Computed values

PBE predicts that Si3Ge3N8 (space group #6) (-0.75% biaxial strain in the (001) plane) (remark: doubtful: it includes the strain energy of another functional's geometry) has a strain-induced change in total energy of 5.232 meV atom⁻¹.
PET-OMat-S (machine-learned potential) gives InScO3 (space group #194) (remark: without LO-TO splitting) a highest Γ-point phonon frequency of 620 cm⁻¹.
RPBE gives rock-salt ZnO (space group Fm-3m) an atomic volume of 11 Å^3/atom. Experiment gives ZnO (P63mc) a volume of 11.80 Å³/atom (diffraction).
PBEsol predicts that CaCu5-type LaCo5 (-2% biaxial strain in the (0001) plane) has an a-axis length of 4.844 Å, a unit cell dimension c of 3.996 Å, a ρ_calc of 8.867 g/cm³, a mean nearest-neighbor separation of 2.490 Å, a minimum first-shell distance around La of 2.797 Å and a distance from La to its farthest first-shell neighbor of 3.140 Å. Measurements on unstrained LaCo5 (P6/mmm) find a = 5.11, c = 3.97 Å and a density of 8.03 g/cm³ (X-ray density).
PBE+D3(BJ) predicts that Fe2PBr (space group P4mm) (spins ferromagnetic) has an atomic volume of 17 Å^3/atom.
rev-vdW-DF2 predicts that GeF2 (space group #19) (+1.5% uniaxial strain along [001]) has an electron band mass of 1.19 m₀.
LDA predicts that Hf4ZrCN4 (space group #160) has a DOS near EF (about ±0.2 eV) of 0.292 states/eV per atom.
LDA gives HfZrN2 (space group #187) a formation energy from the elements of -2.2 eV/atom.
r2SCAN predicts that NbWO4 (space group #65) (remark: doubtful: it includes the strain energy of another functional's geometry) has a formation energy from the elements of -2.3 eV/atom.
vdW-DF-C09 predicts that MgZn2O3 (space group #119) (-1.2% biaxial strain in the (001) plane) has an atomic volume of 12 Å^3/atom.
LDA predicts that AgPbAlAs2 (space group Pmmm) has an atomic volume of 26 Å^3/atom.
PBE gives RhCuAl2 (space group #225) an a-axis length of 6.014 Å, a ρ_calc of 6.730 g/cm³ and a mean nearest-neighbor separation of 2.604 Å.
SCAN gives Pb2FeNbO6 (space group #123) (-0.8% biaxial strain in the (001) plane) a DOS near EF (about ±0.2 eV) of 0.130 states/eV per atom, a spin polarization ratio near the Fermi energy of -65.61 % and a maximum spin magnetic moment on a single atom of 4.038 Bohr magnetons. Measurements on unstrained PbFe0.5Nb0.5O3 (alloy, rhombohedral perovskite, R3) find an ordered moment of 0.8 μB (polycrystal, for Fe, 77 K, neutron diffraction).
PBEsol gives magnetite (Fe3O4) a DOS near EF (about ±0.4 eV) of 0.507 states/eV per atom, a spin polarization ratio near the Fermi energy of -67.14 % and a maximum spin magnetic moment on a single atom of 3.480 Bohr magnetons. When it is measured, the ordered moment is 3.82 μB (single crystal, for Fe, 298 K, A (tetrahedral) site, 1.2% Ti, room temperature uncertain).
PBE gives Zn5S4Se (space group #160) a computed band gap Eg of 1.5 eV.
PBEsol gives HfZr2TiO8 (space group #121) (-3% uniaxial strain along [100]) an atomic volume of 11 Å^3/atom.